{"formula": "fergusonite LaNbO4", "sg": "C2/c", "measured": "highest zone-centre phonon = 803 cm⁻¹ (at room temperature, by Raman spectroscopy, on a polycrystal)", "xc": "r2SCAN", "highest Γ-point phonon frequency without LO–TO splitting [1/cm]": 803, "wavenumber of the most intense Raman band in the 120–400 cm⁻¹ region [1/cm]": 321, "Raman scattering efficiency of the strongest peak in the 120–400 cm⁻¹ range [10⁻⁹ per cm and steradian]": 262.0, "differential Raman cross-section per unit volume summed over all non-LO lines between 120 and 400 cm⁻¹ [10⁻⁹ per cm and steradian]": 705.2, "integrated intensity of the strongest Raman peak between 120 and 400 cm⁻¹ relative to the whole spectrum [%]": 19}